Simulation summary

[DFT (PBEsol)] SnTiGe2O8 in Cmmm, neutral Ge-site vacancy (VGe), 24-atom cell (remark: doubtful: the moment doesn't fit the electron count, so bands are partly filled on this k-mesh): calculated largest gap near EF = 1.884 eV, calculated occupied-unoccupied gap = 0.000 eV
[HSE06@PBE] ordered In0.5Al0.5As0.25Sb0.75 in Pmm2: calculated largest gap near EF = 0.622 eV, calculated occupied-unoccupied gap = 0.622 eV
[r2SCAN meta-GGA] silicon carbide in P3m1, P at the Si position (PSi) (site 3 of 5), 1 in 20: calculated largest gap near EF = 2.033 eV, calculated occupied-unoccupied gap = 0.000 eV [expt.: undoped SiC (4H, P63mc): band gap 3.2 eV (298 K)]
[HSE06 hybrid DFT] hafnium oxide, neutral O-site vacancy (VO) in a sheet, 36-atom cell: calculated largest gap near EF = 3.780 eV, calculated occupied-unoccupied gap = 2.265 eV
[HSE06 hybrid DFT] gallium selenide, Pb at the Ga position (PbGa) in a sheet, under +2% of biaxial strain in its plane, 1 in 18: calculated largest gap near EF = 1.169 eV, calculated occupied-unoccupied gap = 0.502 eV, largest atomic spin magnetic moment = 0.160 μB
[PBE0] SnC3O8 in C2, Al substituting for C (site 2 of 2), 1 in 6: calculated largest gap near EF = 3.559 eV, calculated occupied-unoccupied gap = 1.363 eV, M_tot per cell = 1 μB, largest atomic spin magnetic moment = 0.307 μB
[DFT (PBE)] PbLi4Se2I2 in P4/mmm, Te at the I position (TeI) (8-fold site), 1 in 8: calculated largest gap near EF = 0.719 eV, calculated occupied-unoccupied gap = 0.000 eV
[HSE06 hybrid DFT] Ti3Sr2BaO9 in P-3m1: calculated largest gap near EF = 3.201 eV, calculated occupied-unoccupied gap = 3.201 eV
[r2SCANh] antimony oxybromide in P4/nmm, neutral Br-site vacancy (VBr), 24-atom cell (remark: doubtful: the k-mesh, or the interpolation on it, may be too coarse): calculated largest gap near EF = 1.916 eV, M_tot per cell = 0.250 μB, largest atomic spin magnetic moment = 0.016 μB
[PW91] ordered Mg0.5Zn0.5O in P3m1: calculated largest gap near EF = 1.668 eV, calculated occupied-unoccupied gap = 1.668 eV [expt.: Mg0.5Zn0.5O (alloy): band gap 4.5 eV (film)]
[DFT-LDA] NbHfS4, neutral S-site vacancy (VS) (next to 2 Hf and 1 Nb) in a sheet, under +1% of biaxial strain in its plane, 36-atom cell: calculated largest gap near EF = 0.389 eV, calculated occupied-unoccupied gap = 0.028 eV
[PBE+D4] Cs2Rb2PCl in R-3m, S at the Cl position (SCl), 1 in 4: calculated largest gap near EF = 0.290 eV, calculated occupied-unoccupied gap = 0.000 eV
[PBE+D3(BJ)] Zn2InAl3O8 in P1, neutral Al vacancy (site 3 of 3), 28-atom cell: calculated largest gap near EF = 2.092 eV, calculated occupied-unoccupied gap = 0.000 eV
[DFT-LDA] beta-Si3N4 in P63/m: calculated largest gap near EF = 3.985 eV, calculated occupied-unoccupied gap = 3.985 eV [expt.: Si3N4 (amorphous): band gap 5.0 eV (approximate value)]
[AM05] wurtzite ZnO in P63mc: calculated largest gap near EF = 0.806 eV, calculated occupied-unoccupied gap = 0.806 eV [expt.: band gap 3.4 eV]
[HSE06 hybrid DFT] ordered Cd0.5Zn0.5In2O4 in F-43m, neutral In-site vacancy (VIn), 28-atom cell: calculated largest gap near EF = 0.875 eV, calculated occupied-unoccupied gap = 0.000 eV, M_tot per cell = 3 μB, largest atomic spin magnetic moment = 0.501 μB